First-principles data

Crystal, Symmetry, System, Functional, Remark, Result, measured
L12 NbRu3, -, -, RPBE, -, unit-cell edge length a 3.9135 Å, -
ScNiSn, Pnma, axes b < a < c, DFT-r2SCAN, -, unit-cell edge length a 6.672 Å; unit cell dimension b 4.348 Å; c 7.442 Å, "a = 6.637 Å (X-ray diffraction, on the paper's own axes)"
"vacancy-compensated Si-doped Al0.67Sc0.33N in the layered hexagonal phase, kept flat, with 6.25% Si and 2.08% vacancies per cation site", -, "fully relaxed Al28Sc16Si3N48 supercell, one special quasi-random structure", DFT (LDA), not checked against measurements, cell parameter a 3.392 Å; lattice parameter c 4.243 Å, -
perovskite SrTiO3 with 2 Sc for Ti and 1 O vacancy in 4 formula units, -, "lowest arrangement found, stress-free, space group Cm, pseudocubic axes a ≤ b ≤ c", DFT-PBEsol, not checked against measurements, lattice parameter along the a axis 3.929 Å; unit-cell dimension b 3.996 Å; c 4.024 Å; volume per formula unit 63.18 Å^3; mean angle subtended at a shared anion by adjacent octahedral cations 162.1 °; maximum lattice angle deviation from 90° 1.3 °, -
cubic zinc-blende AlN with 12.5% of the cations substituted by B and 12.5% by Y, -, "fully relaxed Al36B6Y6N48 supercell, one special quasi-random structure", r2SCAN+rVV10, not checked against measurements, cell parameter a 4.408 Å, -
polar Pca2₁ ZrO2 containing Ca on 3.12% of cation sites together with compensating O-site vacancies on 1.56% of O sites, -, "(001) film, 0% epitaxial strain, one Zr31CaO63 SQS supercell", DFT (LDA), not checked against measurements, cell parameter a 5.214 Å; cell length b 5.020 Å; lattice parameter c 5.051 Å, -
rutile TiO2, -, "stress-free, space group I212121, the ideal rutile cell's axes a ≤ b", DFT-PBEsol, its symmetry isn't settled, lattice parameter along the a axis 4.593 Å; unit-cell dimension b 4.593 Å; c 2.939 Å; volume per formula unit 31.00 Å^3, -
"polar orthorhombic (Pca21) Hf0.5Zr0.5O2 with Y on 6.25% of the cation sites, Ti on 3.12% of the cation sites and compensating vacancies on 1.56% of the O sites", -, "stress-free, one quasi-random Zr15Hf14Y2TiO63 cell", DFT-r2SCAN, not checked against measurements, cell parameter a 5.262 Å; cell length b 5.073 Å; lattice parameter c 5.103 Å, -